DFT results

MS1 gives the Mn-Fe-In compound MnFe2In3 (No. 123) (remark: not the ground state) a DOS near EF (about ±0.2 eV) of 0.438 states/eV per atom, a spin polarization near the Fermi level of -36.68 % and a largest local spin magnetic moment μ_spin of 3.445 μB.

r2SCAN meta-GGA predicts that Cs2Mg2KTlTe4 (Cm) has a calculated bandgap of 2.07 eV.

MS0 gives TiPd3 (Pmmn) (remark: doubtful: it includes the strain energy of another functional's geometry) a formation energy per atom of -0.70 eV per atom. As measured, TiPd3 (P63/mmc) has a formation enthalpy of -260 kJ/mol (powder, direct synthesis calorimetry).

r2SCAN meta-GGA predicts that Tl2MnSiSe4 (No. 121) has a hole effective mass mh* harmonically averaged over directions of 1.692 m_0 and a largest local spin magnetic moment μ_spin of 4.450 μB.

HSE06+D3(BJ) predicts that HfSnSe2Te2 (No. 156) (in the HfTiSe2Te2 lattice) has a calculated bandgap of 0.00 eV.

DFT-LDA predicts that vanadium tungsten nitride (V2WN3) (No. 143) (+2% biaxial strain parallel to (0001)) has a DOS near EF (about ±0.4 eV) of 0.664 states/eV per atom.

SOGGA11 gives the Ti-Ta-Mo-Co compound TiTaMoCo (No. 44) a cell volume per atom of 15.5 Å³/atom.

N12 predicts that strontium gold phosphide (Sr2AuP) (No. 160) (in the Ba2AuP lattice) has an isotropic shear modulus μ (Hill approximation) of 8.56 GPa, a modulus of elasticity (Hill average) of 21.54 GPa, a C11 of 40.17 GPa, a C12 of 9.96 GPa and a C13 of 2.47 GPa.

r2SCAN meta-GGA gives TaNbSi3C5 (No. 156) (uniaxial strain ∥ [1-100]: +1%) a mean lateral strain ε_lat of -0.207 %.

DFT (PBEsol) predicts that Sr10N4SeS3 (No. 1) has an electron band mass of 0.27 m_0.

r2SCAN meta-GGA predicts that hafnium molybdenum chromium nitride (HfMo3Cr2N6) (No. 156) has a cell volume per atom of 9.7 Å³/atom.

rev-vdW-DF2+SOC gives CrSI (No. 59) a largest local spin magnetic moment μ_spin of 2.883 μB and a max. abs. orbital moment on a single atom of 0.009 μB.

HSE06 hybrid DFT predicts that nickel cobalt germanide (NiCo6Ge) (No. 187) (+1.5% biaxial strain parallel to (0001), zero out-of-plane strain) has a calculated bandgap of 0.00 eV.

r2SCAN+D3(BJ) gives VSCl (No. 12) (uniaxial strain ∥ [010]: -2.4%, transverse dimensions constant) (remark: doubtful: the average over energy may be far from the value at the Fermi level itself, and can even change the other way) a DOS near EF (about ±0.2 eV) of 0.623 states/eV per atom.

SevenNet-0 (machine-learned potential) gives Co3CuAg4 (P4/mmm) a cell volume per atom of 14.7 Å³/atom.

PBEsol+DMFT gives Nb2WHfO8 (Cmmm) (on the lattice of Nb2WTiO8) a largest long-lived d-shell local moment in the paramagnetic state of 0.219 μB, a largest instantaneous d-shell magnetic moment of 1.448 μB and a mass enhancement factor of 1.113.

DFT (PBEsol) gives Gd2CuO4 (I4/mmm) a DOS near EF (about ±0.2 eV) of 0.111 states/eV per atom, a spin polarization near the Fermi level of 11.45 % and a largest local spin magnetic moment μ_spin of 6.772 μB.

DFT (PBEsol) gives magnesium scandium tin oxide (MgSc2SnO6) (No. 146) a formation energy per atom of -2.90 eV per atom.

DFT (PBEsol) gives Sr3AsClBr2 (No. 123) a static dielectric constant ε0 of 11.0.

HSE06 hybrid DFT predicts that URh2Ga2 (Fmmm) has a cell volume per atom of 17.9 Å³/atom.

PBEsol+DMFT predicts that titanium lead oxide (Ti3PbO) (No. 63) has a largest long-lived d-shell local moment in the paramagnetic state of 0.225 μB, a largest instantaneous d-shell magnetic moment of 1.648 μB and a mass enhancement factor of 1.309.

HSE06 hybrid DFT predicts that lithium manganese oxide (Li14Mn2O9) (No. 147) (+3% biaxial strain parallel to (0001)) has a lattice parameter a of 5.972 Å, a c lattice constant of 7.811 Å, a calculated density of 2.416 g cm⁻³, a mean nearest-neighbour (NN) spacing of 1.914 Å, a minimum first-shell distance around O of 1.880 Å and a largest O–ligand distance in the first coordination shell of 2.226 Å.

GFN1-xTB (tight binding) gives W3MoS8 (Imm2) (-3% biaxial strain in the (010) plane) (remark: doubtful: it relaxed to a cell whose proportions differ from the given one's by over 8%) a cell volume per atom of 16.3 Å³/atom.

PET-OMat-S (machine-learned potential) gives the Hf-W compound Hf5W4 (No. 164) a wavenumber of the lowest-lying optical phonon at the Brillouin zone centre (negative if imaginary) of 54.42 cm^-1.